First-principles data

tetragonal Cd2ZnTe3 [I-4m2, #119]
functional: AM05
electron band mass: 0.07 m₀

monoclinic HfSiO4 [C2/m, #12]
functional: SevenNet-0 (machine-learned potential)
atomic volume: 12.3 Å^3/atom
expt.: HfSiO4 (I41/amd): volume = 10.73 Å³/atom (diffraction)

trigonal PbGa2H2 [P-3m1, #164]
functional: PET-OMat-S (machine-learned potential)
polycrystalline shear modulus in the Voigt-Reuss-Hill approximation: 9.93 GPa
isotropic Young's modulus in the Voigt–Reuss–Hill (VRH) scheme: 27.50 GPa
elastic stiffness c11: 78.13 GPa
elastic stiffness c12: 50.14 GPa
elastic stiffness c13: 27.31 GPa
elastic stiffness c33: 36.97 GPa

monoclinic Co3NiSi8 [C2/m, #12], (100) in-plane biaxial strain of +1.6%
functional: PET-OMat-S (machine-learned potential)
strain energy: 5.198 meV atom⁻¹
mean biaxial stress (tension positive): 3.897 GPa

rhombohedral CuFeSn2O6 [R3, #146]
functional: PBE
net magnetization: 0.50 μB per atom

orthorhombic SbSBr [Pnma, #62], (001) in-plane biaxial strain of +1.5%
functional: PET-OMAD-S+D3(BJ) (machine-learned potential)
strain energy: 1.780 meV atom⁻¹
mean biaxial stress (tension positive): 0.771 GPa

rhombohedral BaSr2TiMoO8 [R3m, #160]
functional: PBEsol
atomic volume: 15.4 Å^3/atom

rhombohedral GeSb2S2Te2 [R3m, #160]
functional: rev-vdW-DF2
lattice parameter a: 4.072 Å
c-axis length: 38.42 Å
density: 5.737 g/cc
average nearest-neighbour interatomic distance: 2.819 Å